Computed values

A Cr substitutional on Rh in CsCl-type RhIn (Pm$\bar{3}$m) (1 in 16) was studied in DFT-r2SCAN, where its ΔE$_{sub}$ equals 1.36 eV. A free-standing 2D crystal of Ga$_2$TeSe (C2/m) (1 layer) was studied in MS0, where its average electron effective mass equals 0.20 m_0. a TaNbW$_2$(110) slab (Fm$\bar{3}$m) (6.8 Å film) was studied in DFT-r2SCAN, where its surface energy equals 3.09 J/m2. Within r2SCAN+rVV10, the (11-20) surface of KZnP (P63/mmc) (4.0 Å film) is found to have an electron affinity χ of 1.59 eV. Within HSE06+D3(BJ), a sheet of TaPdNiTe3 (P21/m) (1 layer) is found to have an electron work function of 4.79 eV. In$_2$Ga$_3$P$_2$Sb$_3$ (Cm) was studied in TPSSh, where its calculated largest energy gap near the Fermi level equals 0.615 eV and its calculated highest occupied to lowest unoccupied eigenvalue gap equals 0.615 eV. A neutral Ti-on-Ge antisite defect in Ti$_2$VGe$_2$ (P4/mbm) (30-atom cell) was studied in DFT-r2SCAN, where its N(E) within ~0.4 eV of E$_F$ equals 0.668 states/eV per atom. Within DFT (LDA), a LaYGeSe(11$\bar{2}$0) slab (R3m) (6.3 Å film) is found to have a calculated E$_{gap}$ of 0.00 eV. VSn$_3$S$_6$Se$_2$ (Cm) was studied in DFT-r2SCAN, where its length of lattice vector a equals 12.47 Å, its lattice parameter b equals 7.569 Å and its unit-cell edge length c equals 7.251 Å. Within DFT-PBEsol, a Ta substitutional on Ge in cristobalite-like GeSe$_2$ (I$\bar{4}$2d) (1 in 10) is found to have a length of lattice vector a of 5.755 Å, a unit-cell edge length c of 9.796 Å, an average bond length at the dopant site (4 nearest neighbors) of 2.417 Å and a volume change per atom of 1.001 %. In the lab, undoped ZrSiO4 (body-centred tetragonal, I41/amd) shows a band gap of 6.5 eV (approximate). Within ωB97X, a Ge substitutional on Si in reidite (ZrSiO$_4$) (I4$_1$/a) (1 in 8) is found to have a calculated largest energy gap near the Fermi level of 11.42 eV and a calculated highest occupied to lowest unoccupied eigenvalue gap of 11.42 eV. CoAu3Cu2Sn6 (C2/m) was studied in r2SCAN+rVV10, where its N(E) within ~0.4 eV of E$_F$ equals 0.371 states/eV per atom. In the lab, bulk Fe (Im-3m) shows a band gap of 0 eV (a metal, no gap). Within DFT-r2SCAN, a Fe(111) slab (Fm$\bar{3}$m) (7.9 Å film) is found to have a calculated E$_{gap}$ of 0.00 eV. Within DFT (LDA), Ta substituting for Mo in H2MoO3Cl2 (Pmn21) (1 in 4) (remark: doubtful: it includes the strain energy of another functional's geometry) is found to have a ΔE$_{sub}$ of -0.65 eV. An Y substitutional on Sc (5-fold site) in Sc$_2$Zn$_2$O$_5$ (R3m) (1 in 8) was studied in DFT-PBEsol, where its ΔE$_{sub}$ equals 1.14 eV. A La substitutional on Ta in TaMoN (P4/nmm) (1 in 8) was studied in optB88-vdW (remark: doubtful: it includes the strain energy of another functional's geometry), where its ΔE$_{sub}$ equals 1.93 eV.